Calculated properties

compound & space group & case & functional & result & experiment \\
\hline
KI & Fm$\bar{3}$m & -1.5% [110] uniaxial strain, lateral dimensions fixed & PBEsol & softest optical mode frequency at q = 0 (negative if unstable) 98.31 cm^-1; ⟨ε$_∞$⟩ 2.974; long-wavelength index of refraction (isotropic average) 1.724 & unstrained KI (Fm-3m): refractive index 1.668 (powder, at 589 nm, grain immersion); unstrained KI (rock salt, Fm-3m): electronic permittivity 2.68 \\
Ga$_2$Ru & P4/mmm & - & LDA & softest optical mode frequency at q = 0 (negative if unstable) 123.7 cm^-1 & - \\